DFT results

[r2SCAN] KNa4InO4 (P-42m, #111): density = 3.16 g/cm³, cohesive energy = 3.26 eV/atom
[r2SCAN] CaLa3Si2I4 (Pm): calculated band gap = 0.0 eV
[HSE06] BaHfP2 (R-3m): energy of formation = -1.3 eV/atom
[PBEsol, Reuss's bound at 300 K] Li2LaIn (Fm-3m, #225): Reuss bulk modulus at 300 K by PBEsol = 38.9 GPa
[HSE06] Ba(H2O2)2(O2) (C2/c, #15): calculated band gap = 5.2 eV
[r2SCAN] zircon-type yttrium vanadate: electronic permittivity = 3.98
[r2SCAN] Ag3SbS3 (P21/c): net moment = 0.0 μB/atom
[r2SCAN] Mg3ZnO4 (P4/mmm, #123): energy of formation = -2.6 eV/atom
[r2SCAN] nitrate of potash (KNO3) (C2/m, #12): volume = 16 Å³/atom; vs observed: KNO3 (R3m): volume 15.53 Å³/atom (298 K, diffraction)
[r2SCAN] Li3Al2Ta3O12 (R3): volume = 10 Å³/atom
[r2SCAN] SmCoGe2 (Cmcm, #63): volume = 18 Å³/atom
[r²SCAN, averaged at 300 K] TlBiMo2O8 (Pccm, #49): mean hole mass = 0.84 mₑ
[r²SCAN+D4] GaAl2Se3Br2 (P-3m1, #164): calculated band gap = 0.9 eV
[r2SCAN] Tl2In2Te3 (R-3m), element: Te: mean screening shift of Te 3d5/2 = 0.59 eV
[r²SCAN+rVV10] ZrTiSe4 (P2/c, #13): lowest optical vibration at Γ = 61 cm⁻¹, highest vibration at Γ, with the longitudinal shift = 290 cm⁻¹
[PBEsol] ZrGa2 (Imma, #74): volume = 17 Å³/atom; vs observed: ZrGa2 (Cmmm): volume 17.69 Å³/atom (diffraction)
[r2SCAN] Rb2BaTa2O7 (I4/mmm, #139): density = 7.03 g/cm³, energy above competing phases = -43 meV/atom, cohesive energy = 6.25 eV/atom
[r2SCAN] ZrHg3SiTe (P4/nmm): share of sunlight that a flat surface absorbs = 51 %, plasmonic quality −ε1/ε2 at 633 nm = 0.00, reflectance at 633 nm = 46 %, transmittance of daylight through a film 10 nm thick = 20 %, contrast of the reflectance between polarisations at 633 nm = 1 points
[linear response in PBEsol] CaCu5-type LaCu5: electron-phonon coupling λ = 0.44
[HSE06+D3] Y2Br2Cl (C2/m): net moment = 0.0 μB/atom
[HSE06] 2H-WSeS (P63mc): calculated least direct gap = 2.15 eV; vs observed: WSeS (alloy, P63/mmc): optical gap 1.77 eV (1 layer, micro-photoluminescence peak)
[PBEsol, quasi-harmonic to first order] NbZnSb (P4/nmm, #129): mean linear thermal expansion at 300 K by PBEsol = 11.3 10⁻⁶/K, mean linear thermal expansion from 300 to 1000 K by PBEsol = 12.0 10⁻⁶/K, mean Grüneisen parameter at 300 K by PBEsol = 1.82, thermal pressure coefficient at 300 K by PBEsol = 3.92 MPa/K
[PBEsol] trichromium dicarbide (Cr3C2) (Cmcm, #63): volume = 9 Å³/atom; vs observed: Cr3C2 (Pnma): volume 8.98 Å³/atom (diffraction)
[r2SCAN] Th2SiN4 (P2_1/m, #11): density = 8.50 g/cm³, cohesive energy = 6.71 eV/atom